Calculated properties

calcite-type MnCO3 was studied in PBEsol, where its spin moment of Mn equals 4.11 μB. In experiments on it, the ordered moment is 5 μB (calcite, for Mn).

Within HSE06+D3, Mg2Si (Fm-3m) is found to have a highest phonon at Γ with LO-TO splitting of 377 cm⁻¹ and a LO phonon at Γ of 377 cm⁻¹. Experimentally, it has a zone-centre LO phonon of 350 cm⁻¹ (300 K, free-carrier Drude term subtracted, dispersive Fourier reflection spectroscopy).

chalcopyrite CdGeP2 (I-42d) (on the r2SCAN structure) was studied in r2SCAN with independent particles and r2SCAN's gap (remark: at long wavelengths), where its refractive index equals 3.33 and its birefringence equals 0.0147. In experiments on it, the refractive index is 3.15 (chalcopyrite, at 10600 nm) and the size of the birefringence is 0.0551 (at 850 nm, optically positive, prism).

LuNi (Pnma) was studied in HSEsol, where its formation energy equals -0.47 eV per atom. When it is measured, the formation enthalpy is -95 kJ/mol (give or take 0.023, by high-temperature direct synthesis calorimetry).

3C-SiC (F-43m) was studied in AM05, where its TO phonon at Γ equals 788 cm⁻¹. Measurements on it find a zone-centre TO phonon of 793 cm⁻¹ (3C (zincblende), inelastic X-ray scattering).

Within LAK, Cr23C6 (Fm-3m) is found to have a magnetic moment of 0.24 μB per atom.

spinel ZnCr2S4 was studied in PBE+D3 (remark: D3 may have made this false; without LO-TO splitting), where its highest zone-center phonon equals 380 cm⁻¹.

Within r2SCAN, half-Heusler DyNiSb is found to have a lattice constant a of 6.311 Å. Measurements on it find a = 6.298 Å (powder).

L10 TiAl was studied in optB88-vdW, where its volume equals 16.1 Å³ per atom.

geikielite (MgTiO3) (R-3) was studied in BLYP, where its bulk modulus equals 152 GPa. When it is measured, the bulk modulus is 161 GPa (single crystal, high-pressure single-crystal X-ray diffraction).

tetragonal CsAuCl3 perovskite (I4/mmm) was studied in r2SCAN-L, where its formation energy equals -1.24 eV per atom.

Within r2SCAN+rVV10, C40 TaSi2 (P6_422) is found to have a formation energy of -0.49 eV per atom. In the lab, it shows a formation enthalpy of -0.412 eV/atom (hexagonal, 298 K).

cubic KMnF3 was studied in HSEsol, where its volume equals 14.3 Å³ per atom. When it is measured, the volume is 14.65 Å³/atom (293 K, diffraction).

Within MS2, L21 Ni2MnIn is found to have a spin moment of Ni of 0.68 μB and a spin moment of Mn of 3.74 μB. Experimentally, it has an ordered moment of 0.34 μB (for Ni, 15 K, XMCD) and an ordered moment of 3.7 μB (for Mn, 15 K, XMCD).

Within MS2, cubic NaClO3 is found to have an elastic constant C33 of 53.4 GPa, an elastic constant C44 of 13.0 GPa and an elastic constant C66 of 13.0 GPa. Experiment gives it a C44 of 11.73 GPa (single crystal, 299 K).

Ca5(BO3)3F (Cm) (geometry optimized with r2SCAN) was studied in mBJ, where its theoretical band gap equals 6.88 eV.

Within rev-vdW-DF2, L12 HfRh3 is found to have a lattice constant a of 3.919 Å. In the lab, it shows a = 3.916 Å (Cu3Au type).

Within LAK, zinc-blende BeS (F-43m) (on the r2SCAN structure) is found to have a theoretical band gap of 4.10 eV. Experiment gives BeS (F-43m) a band gap of 5.5 eV.

Within LDA, euclase (BeAlSiO4(OH)) (remark: of the electrons alone, at long wavelengths) is found to have a refractive index of 1.71 and a birefringence of 0.0225. As measured, it has a refractive index of 1.66 (euclase, at 589 nm) and a size of the birefringence of 0.02 (euclase, at 589 nm).

sylvanite AgAuTe4 was studied in revTPSS, where its bulk modulus equals 35 GPa. Experiment gives it a bulk modulus of 41.1 GPa (low-pressure monoclinic P2/c, single crystal, 300 K, high-pressure XRD).

Tl2Hg3Se4 (C2/c) was studied in revPBE (remark: it relaxed far from the starting structure), where its formation energy equals -0.23 eV per atom.

fluorite EuF2 was studied in r2SCAN, where its magnetic moment equals 2.33 μB per atom.

Within PBE+D3, BaTm2CuO5 (Pnma) is found to have an electronic permittivity of 6.47.

Zn2In2S5 (R3m) was studied in vdW-DF2, where its volume equals 24.6 Å³ per atom. Measurements on Zn2In2S5 (R3m) find a volume of 22.00 Å³/atom (diffraction).